Simulation summary

When a vanadium dopant on a titanium site (site 1 of 2) in BaSr2Ti3O9 (space group P-3m1) (substituted fraction x = 1/9) is calculated with HSE06 hybrid DFT (remark: doubtful), the calculated widest DOS gap near the Fermi level EF is 2.088 eV.

When a neutral In vacancy in InGaO3 (space group R32) (40-atom cell) is calculated with HSE06@PBE, the calculated widest DOS gap near the Fermi level EF is 1.151 eV, the calculated occupied-unoccupied gap is 0.540 eV, the cell spin magnetic moment is 3 μ_B and the maximum atom-resolved spin moment is 0.309 μ_B. Experimentally, undoped InGaO3 (β-Ga2O3 type, C2/m) has a band gap of 3.3 eV (approximate).

When CdAl2Se4 (space group I41/amd) is calculated with DFT-LDA, the calculated widest DOS gap near the Fermi level EF is 1.411 eV and the calculated occupied-unoccupied gap is 1.411 eV. In the lab, CdAl2Se4 (I-4) shows a band gap of 2.95 eV (single crystal, 295 K, transmittance and reflectance).

When LaTaO4 (space group C2/c) is calculated with DFT (PBEsol), the calculated widest DOS gap near the Fermi level EF is 4.007 eV and the calculated occupied-unoccupied gap is 4.007 eV.

We ran LAK on a bromine dopant on an oxygen site (Br_{O}) (site 2 of 3) in PbGa2O4 (space group Ama2) (dopant: Br, 12.5%) and found that its calculated widest DOS gap near the Fermi level EF is 3.886 eV and its calculated occupied-unoccupied gap is 0.000 eV.

We ran DFT (PBE) on Al4P3As (space group P-4m2) (under +1.5% of biaxial strain in the (001) plane) and found that its calculated widest DOS gap near the Fermi level EF is 1.437 eV and its calculated occupied-unoccupied gap is 1.437 eV.

We ran DFT (PBE) on a hafnium dopant on a tantalum site (Hf_{Ta}) in Li2TaNbS6 (space group Pmc21) (substituted fraction x = 1/4) and found that its calculated widest DOS gap near the Fermi level EF is 0.254 eV and its calculated occupied-unoccupied gap is 0.000 eV.

We ran r²SCAN+D3(BJ) on a neutral Bi vacancy (site 2 of 5) in Bi5SbTe6 (space group P3m1) (36-atom cell) (remark: doubtful: the moment doesn't fit the electron count, so bands are partly filled on this k-mesh) and found that its calculated widest DOS gap near the Fermi level EF is 0.211 eV and its calculated occupied-unoccupied gap is 0.000 eV.

We ran DFT (PBEsol) on a neutral copper interstitial (Cu_{i}) in Cs2SiF6 (space group Fm-3m) (36-atom simulation cell) and found that its calculated widest DOS gap near the Fermi level EF is 2.148 eV and its calculated occupied-unoccupied gap is 0.672 eV.

We ran DFT (PBE) on a neutral oxygen interstitial (O_{i}) in GeSi11 (space group Pmm2) (24-atom simulation cell) and found that its calculated widest DOS gap near the Fermi level EF is 0.616 eV and its calculated occupied-unoccupied gap is 0.616 eV.

We ran AM05 on a neutral vacancy on the barium sublattice (V_{Ba}) (site 1 of 2) in Ba2SrTi3O9 (space group P4mm) (30-atom simulation cell) (remark: doubtful: the moment doesn't fit the electron count, so bands are partly filled on this k-mesh) and found that its calculated widest DOS gap near the Fermi level EF is 1.715 eV and its calculated occupied-unoccupied gap is 0.000 eV.

We ran DFT (PBE) on a titanium dopant on a scandium site (Ti_{Sc}) in cryolite-type Na3ScCl6 (substituted fraction x = 1/4) and found that its calculated widest DOS gap near the Fermi level EF is 2.769 eV and its calculated occupied-unoccupied gap is 0.290 eV.

When Al2NP (space group R3m) is calculated with HSE06 hybrid DFT, the calculated widest DOS gap near the Fermi level EF is 0.211 eV and the calculated occupied-unoccupied gap is 0.211 eV.

When an iodine dopant on a selenium site (I_{Se}) (site 2 of 3) in a sheet of W2Mo2S5Se3 (dopant: I, 11.1%) is calculated with HSEsol (remark: doubtful), the calculated widest DOS gap near the Fermi level EF is 1.122 eV.

When Ge4SSe2Te (space group Pm) is calculated with HSE06@PBE, the calculated widest DOS gap near the Fermi level EF is 1.046 eV and the calculated occupied-unoccupied gap is 1.046 eV.

When GaBP2 (space group P3m1) is calculated with DFT (PBEsol) (remark: doubtful), the calculated widest DOS gap near the Fermi level EF is 0.321 eV and the calculated occupied-unoccupied gap is 0.321 eV.

When a gallium dopant on a germanium site (Ga_{Ge}) in GeSSe (space group Cc) (dopant: Ga, 25%) is calculated with HSE06 hybrid DFT, the calculated widest DOS gap near the Fermi level EF is 1.704 eV, the calculated occupied-unoccupied gap is 0.702 eV, the cell spin magnetic moment is 0.986 μ_B and the maximum atom-resolved spin moment is 0.314 μ_B.

When Na4Cl3Br (space group Immm) (under -0.75% of biaxial strain in the (100) plane) is calculated with PBE+D3(BJ), the calculated widest DOS gap near the Fermi level EF is 4.751 eV and the calculated occupied-unoccupied gap is 4.751 eV.

We ran DFT (PBEsol) on Na4SnO3 (space group P1) and found that its calculated widest DOS gap near the Fermi level EF is 1.828 eV and its calculated occupied-unoccupied gap is 1.828 eV.

When a neutral zirconium-on-germanium antisite defect (Zr_{Ge}) in ZrGeSi4N8 (space group C2/m) (56-atom simulation cell) is calculated with HSE06@PBE, the calculated widest DOS gap near the Fermi level EF is 2.639 eV and the calculated occupied-unoccupied gap is 2.639 eV.

When an antimony dopant on a hafnium site (Sb_{Hf}) in HfTi2VO8 (space group P2) (substituted fraction x = 1/4) is calculated with DFT (PBEsol), the calculated widest DOS gap near the Fermi level EF is 1.860 eV and the calculated occupied-unoccupied gap is 0.000 eV.

We ran DFT (PBE) on a tin dopant on a gallium site (Sn_{Ga}) (site 6 of 6) in Ga6Al2PAs7 (space group P3m1) (substituted fraction x = 1/18) and found that its calculated widest DOS gap near the Fermi level EF is 0.522 eV and its calculated occupied-unoccupied gap is 0.000 eV.

When I substituting for Cl in matlockite (PbFCl) (space group P4/nmm) (1 in 8) is calculated with PBE0@PBE, the calculated widest DOS gap near the Fermi level EF is 4.624 eV and the calculated occupied-unoccupied gap is 4.624 eV. When undoped PbFCl (P4/nmm) is measured, the band gap is 5.2 eV (single crystal, reflection spectroscopy).

We ran PBE0@PBE on ordered Mg0.5Zn0.5O (space group P3m1) and found that its calculated widest DOS gap near the Fermi level EF is 4.342 eV and its calculated occupied-unoccupied gap is 4.342 eV. In experiments on Mg0.5Zn0.5O (alloy), the band gap is 4.5 eV (film).

When a neutral hydrogen interstitial (H_{i}) in ordered Ga0.5Al0.5N (space group P3m1) (36-atom simulation cell) is calculated with WC, the calculated widest DOS gap near the Fermi level EF is 2.406 eV and the calculated occupied-unoccupied gap is 0.000 eV.

When a neutral sulfur-on-germanium antisite defect (S_{Ge}) in SnGeS3Se (space group C2/m) (24-atom simulation cell) is calculated with HSE06@PBE (remark: doubtful: the k-points may have missed a band edge, or a crossing of bands), the calculated widest DOS gap near the Fermi level EF is 0.613 eV and the calculated occupied-unoccupied gap is 0.613 eV.

We ran DFT-LDA on a boron dopant on a carbon site (B_{C}) (site 3 of 5) in ordered Sn0.2Si0.8C (space group Cm) (substituted fraction x = 1/15) and found that its calculated widest DOS gap near the Fermi level EF is 0.264 eV and its calculated occupied-unoccupied gap is 0.000 eV.

We ran HSE06 hybrid DFT on YAlO3 (space group R32) and found that its calculated widest DOS gap near the Fermi level EF is 5.869 eV and its calculated occupied-unoccupied gap is 5.869 eV.

We ran DFT (PBEsol) on HfTiCo2Sb2 (space group R3m) and found that its calculated widest DOS gap near the Fermi level EF is 1.112 eV and its calculated occupied-unoccupied gap is 1.112 eV.

When a bismuth dopant on a germanium site (Bi_{Ge}) (site 1 of 4) in GeSi2 (space group P3m1) (substituted fraction x = 1/12) is calculated with revTPSS, the calculated widest DOS gap near the Fermi level EF is 0.329 eV and the calculated occupied-unoccupied gap is 0.000 eV.

We ran DFT (PBEsol) on the neutral selenium self-interstitial (Se_{i}) in Na3AlGeSe (space group Cc) (24-atom simulation cell) and found that its calculated widest DOS gap near the Fermi level EF is 0.355 eV and its calculated occupied-unoccupied gap is 0.355 eV.

When In4Ga2P3As3 (space group Cm) is calculated with PBE0@PBE, the calculated widest DOS gap near the Fermi level EF is 1.646 eV and the calculated occupied-unoccupied gap is 1.646 eV.